DFT results

crystal & symmetry & case & theory & average volume per atom [A^3/atom] & observed \\
\hline
KBaBi & F-43m, No. 216 & - & DFT (PBEsol) & 47.1 & - \\
Ta$_2$WAl & P4/mmm, No. 123 & - & r2SCAN meta-GGA & 16.8 & - \\
Ta$_2$W$_3$IrAl$_2$ & P4mm, No. 99 & - & BEEF-vdW & 16.2 & - \\
ScTaIr2 & Cmmm & - & MACE-MPA-0 (machine-learned potential) & 16.4 & - \\
MgIn$_2$Cl$_4$ & C2/m, No. 12 & - & PET-OMat-S (machine-learned potential) & 29.3 & - \\
wurtzite cadmium(II) selenide & P6$_3$mc, No. 186 & at a pressure of 2 GPa & r2SCAN meta-GGA & 27.9 & CdSe (P63mc) at ambient pressure: volume 28.05 Å³/atom (diffraction) \\
Ca$_2$Ag & I4/mmm, No. 139 & - & r2SCAN meta-GGA & 30.7 & - \\
Cu2InScSe3S & P1 & - & r2SCAN meta-GGA & 23.5 & - \\
Cu$_5$Bi & C2/m, No. 12 & - & DFT (PBEsol) & 14.0 & - \\
GaSc$_3$AlN$_5$ & P1, No. 1 & - & HSE06 hybrid DFT & 12.9 & - \\
SrCaSn$_2$O$_6$ & Amm2, No. 38 & - & MACE-MPA-0 (machine-learned potential) & 13.2 & - \\
Sr$_2$AuCu & Fm-3m, No. 225 & - & HSE06 hybrid DFT & 28.4 & - \\
2H-niobium(IV) selenide & P6$_3$/mmc, No. 194 & - & HSE06+D3(BJ) & 20.5 & volume 21.44 Å³/atom (diffraction) \\
RuRhInSn & F-43m & - & DFT (PBEsol) & 16.3 & - \\
Hf$_2$CoN & Cmcm, No. 63 & -1.6% strain applied along the [010] axis & HSEsol & 13.3 & - \\
Cu$_2$In$_2$SnSb & P-4m2, No. 115 & - & MACE-MPA-0 (machine-learned potential) & 22.9 & - \\
Ba$_3$S$_2$Te & P-3m1, No. 164 & - & r2SCAN meta-GGA & 36.4 & - \\
HfWMo2S8 & C2 & - & r2SCAN+rVV10 & 19.0 & - \\
cadmium silicon diphosphide chalcopyrite & - & +1.2% strain applied along the [110] axis & DFT-LDA & 20.7 & - \\
Y$_3$Au$_3$Ag$_3$Al$_2$Ga & Imm2, No. 44 & - & r2SCAN meta-GGA & 19.6 & - \\
lanthanum orthovanadate & I4$_1$/a, No. 88 & - & PET-OMat-S (machine-learned potential) & 13.8 & LaVO4 (P21/c): volume 13.91 Å³/atom (diffraction) \\
Mg$_2$Sc$_6$C & Fm-3m, No. 225 & - & MACE-MPA-0 (machine-learned potential) & 22.0 & - \\
MgYNS & P4/mmm, No. 123 & - & r2SCAN meta-GGA & 16.4 & - \\
Pd5AuAg2 & P2/m & - & OFR2 & 15.4 & - \\